DFT results

Within r²SCAN+rVV10, Mn2CsAsPo (space group I4mm, No. 107) is found to have a volume of 29.6 Å³ per atom.

Within DFT (PBE), cubic Laves phase Os2La is found to have a net magnetic moment of 0.00 μB per atom.

ordered Ta1.5Nb0.5Te (space group Pmma, No. 51) was studied in r²SCAN+rVV10 (remark: the magnetic order is undecided), where its net magnetic moment equals 0.06 μB per atom.

TiNa2TeO6 (space group P21/c, No. 14) was studied in r2SCAN meta-GGA, where its formation energy equals -2.11 eV per atom.

samarium orthochromite (SmCrO3) (space group R-3c, No. 167) was studied in DFT (PBE) (remark: 4f moments left out), where its net magnetic moment equals 0.00 μB per atom.

AuTlS2 (space group P4/mbm, No. 127) (element: Tl) was studied in PBEsol, harmonic, where its lowest optical phonon at Γ (negative if imaginary) by PBEsol equals -19 cm⁻¹, its highest phonon at Γ without the LO shift by PBEsol equals 323 cm⁻¹, its lowest phonon among the waves that double the cell (negative if imaginary) by PBEsol equals -14 cm⁻¹, its most imaginary phonon (negative, or 0 if there is none) by PBEsol equals -19 cm⁻¹ and its top of the phonon spectrum by PBEsol equals 336 cm⁻¹.

TiSiP2N6 (space group C2/c, No. 15) was studied in r2SCAN meta-GGA, where its volume equals 9.0 Å³ per atom.

TlAcTe2 (space group P4/mmm) was studied in r²SCAN+rVV10, where its formation energy equals -1.21 eV per atom.

Within r²SCAN+rVV10, SnFeCsSe3 (space group Fmmm, No. 69) is found to have a volume of 30.5 Å³ per atom.

V8O7F2 (space group P-3m1, No. 164) was studied in r²SCAN+U+rVV10, where its density equals 5.30 g/cm³ and its energy above competing phases equals 24 meV/atom.

Nb2MoPt (space group Ama2) was studied in r2SCAN meta-GGA, where its volume equals 16.7 Å³ per atom.

Au2Ag3SbTe4 (space group Cmc21, No. 36) was studied in r²SCAN+rVV10, where its density equals 8.43 g/cm³, its cohesive energy equals 3.01 eV/atom and its states at Fermi level equals 0.061 per eV per atom.

Co3Mn7O16 (space group Pm) was studied in r²SCAN+U (remark: the magnetic order is undecided), where its largest atomic moment equals 4.05 μB and its lead of parallel spins over the best other order equals -34 meV per magnetic atom.

Within r2SCAN meta-GGA, AuCd-type IrMo is found to have a volume of 14.8 Å³ per atom. Experimentally, it has a volume of 14.64 Å³/atom (diffraction).

VCo2O4 (space group I41/amd, No. 141) was studied in r²SCAN+U, where its magnetisation equals 0.79 T and its lead of parallel spins over the best other order equals 8 meV per magnetic atom. Measurements on VCo2O4 (spinel, Fd-3m) find a saturation moment per atom of 0.03 μB (4 K).

Cs9Mn5F24 (space group Pmmm) was studied in r²SCAN+U (remark: the magnetic order is undecided), where its largest atomic moment equals 3.35 μB, its magnetisation equals 0.06 T and its lead of parallel spins over the best other order equals -9 meV per magnetic atom.

Within PBEsol with Hubbard-I f levels, ytterbium oxide bromide (YbOBr) (space group Pmmn, No. 59) is found to have a calculated gap in the Hubbard-I limit, where it is zero or a 4f level sets it of 3.7 eV.

FeCo2Zn (space group Fm-3m) was studied in r2SCAN meta-GGA, where its shear modulus equals 70 GPa and its Young's modulus equals 185 GPa.

Within r²SCAN+rVV10, LaNBr (space group C2/m, No. 12) is found to have a volume of 23.6 Å³ per atom.

Within r²SCAN+U+rVV10, TcVF6 (space group R-3, No. 148) is found to have a volume of 12.7 Å³ per atom.

FeClF2 (space group P4212, No. 90) was studied in r²SCAN+rVV10, where its largest atomic moment equals 3.85 μB, its magnetisation equals 0.00 T and its lead of parallel spins over the best other order equals -170 meV per magnetic atom.

MnNa2Se2 (space group Ibam, No. 72) was studied in r²SCAN+rVV10, where its volume equals 23.5 Å³ per atom.

CrHg3O6 (space group P-1, No. 2) was studied in r²SCAN+rVV10, where its density equals 8.55 g/cm³, its energy above competing phases equals -36 meV/atom and its cohesive energy equals 3.33 eV/atom.

Within HSEsol, AuCsTe (space group Pnma, No. 62) is found to have a formation energy of -0.74 eV per atom.